{"formula": "AgPtLa2Mg4", "sg": "#38", "xc": "PBEsol", "mean density of states in a window of roughly ±0.4 eV centred on E_F [states/eV per atom]": 0.615}
{"formula": "Pd8Bi3P", "sg": "Cm", "xc": "r2SCAN", "V/N [A^3/atom]": 18.1}
{"formula": "Ta2W3", "sg": "P4/mmm", "case": "V substituting for W (site 3 of 4), 1 in 24", "xc": "r2SCAN", "substitutional energy [eV]": 0.12}
{"formula": "Sr4PBiO", "sg": "#107", "case": "Sb_{Bi} defect, on 1 of 5 sublattice sites", "xc": "OFR2", "remark": "doubtful: it includes the strain energy of another functional's geometry", "substitutional energy [eV]": -0.34}
{"formula": "AlCrIn2O6", "sg": "#146", "case": "Si_{Al} defect, on 1 of 4 sublattice sites", "xc": "r2SCAN+rVV10", "remark": "doubtful: the moment doesn't fit the electron count, so bands are partly filled on this k-mesh", "M_tot per cell [μB]": 12.48, "largest atomic spin magnetic moment [μB]": 2.671}
{"formula": "CuIr2Sr2Si3", "sg": "#38", "xc": "PBEsol", "ΔE_f [eV atom⁻¹]": -0.68}
{"formula": "pentaniobium trisilicide (Nb5Si3)", "sg": "#69", "xc": "r2SCAN", "cell length a [Å]": 9.313, "b-axis length [Å]": 9.314, "c [Å]": 11.88}
{"formula": "BiAsSe3", "sg": "#160", "xc": "r2SCAN", "remark": "doubtful: it includes the strain energy of another functional's geometry", "ΔE_f [eV atom⁻¹]": -0.22}
{"formula": "bcc iron", "observed": "ordered moment 2.2 μB (for Fe, neutron scattering)", "xc": "LDA", "mean density of states in a window of roughly ±0.4 eV centred on E_F [states/eV per atom]": 1.071, "spin polarization around the Fermi energy [%]": 30.07, "largest atomic spin magnetic moment [μB]": 2.147}
{"formula": "SnVHf2S8", "sg": "#10", "case": "v_{S}^0 defect (next to 1 Hf and 2 V), 36-site supercell", "xc": "r2SCAN+D3(BJ)", "M_tot per cell [μB]": 5, "largest atomic spin magnetic moment [μB]": 1.860}
{"formula": "AlGaInCoIr2Ti3", "sg": "#6", "xc": "PBEsol", "V/N [A^3/atom]": 14.9}
{"formula": "HfZrMo", "sg": "I4mm", "xc": "MACE-MPA-0 (machine-learned potential)", "remark": "without LO-TO splitting", "highest optical phonon frequency at Γ [1/cm]": 146}
{"formula": "ordered Zn0.5Hg0.5Se0.5Te0.5", "sg": "#5", "xc": "PET-OMAD-S (machine-learned potential)", "B_0 [GPa]": 47}
{"formula": "ordered Sr0.5Ca1.5Zn", "sg": "#99", "case": "Al_{Zn} defect (next to 4 Ca and 4 Sr), on 1 of 8 sublattice sites", "xc": "OFR2", "remark": "doubtful: it includes the strain energy of another functional's geometry", "substitutional energy [eV]": 0.06}
{"formula": "InCuSrSe3", "sg": "#63", "xc": "r2SCAN", "V/N [A^3/atom]": 23.6}
{"formula": "ScInCrF6", "sg": "C2", "case": "(100) surface, 8.7 Å film", "xc": "PBEsol+U", "largest atomic spin magnetic moment [μB]": 3.793}
{"formula": "ordered Ga0.5Al0.5Se", "case": "Bi_{Se} defect (next to 3 Ga) in a sheet, 25% Bi substitution", "xc": "WC", "computed highest occupied to lowest unoccupied eigenvalue gap [eV]": 0.000}
{"formula": "ordered In0.6Al0.4Sb (100)", "sg": "#119", "case": "9.0 Å thick", "xc": "r2SCAN+D3(BJ)", "γ_surf [J/m²]": 0.62}
{"formula": "Sc2SbTe (11-20)", "sg": "#194", "case": "6.1 Å thick", "xc": "PBEsol", "E_vac − E_F [eV]": 3.87}
{"formula": "Bi2AuMg6", "sg": "#189", "case": "Au_{Bi}^0 defect, 27-site supercell", "xc": "r2SCAN", "mean density of states in a window of roughly ±0.4 eV centred on E_F [states/eV per atom]": 0.295}
{"formula": "MgSc4Al5", "sg": "P4/mmm", "xc": "PET-OMAD-S (machine-learned potential)", "V/N [A^3/atom]": 18.8}
{"formula": "Mg2LaAg", "sg": "F-43m", "case": "Zn substituting for Mg (next to 4 Ag and 4 Mg), 1 in 16", "xc": "r2SCAN+SOC", "remark": "doubtful: it includes the strain energy of another functional's geometry", "substitutional energy [eV]": 0.32}
{"formula": "MoIr3", "sg": "P63/mmc", "case": "In substituting for Mo, 1 in 6", "xc": "TPSS", "remark": "doubtful: it includes the strain energy of another functional's geometry", "substitutional energy [eV]": 1.09}
{"formula": "MnGeO3", "sg": "Cmcm", "case": "neutral Ge vacancy, 30-atom cell", "xc": "LDA+U", "remark": "not the ground state", "M_tot per cell [μB]": 26, "largest atomic spin magnetic moment [μB]": 4.663}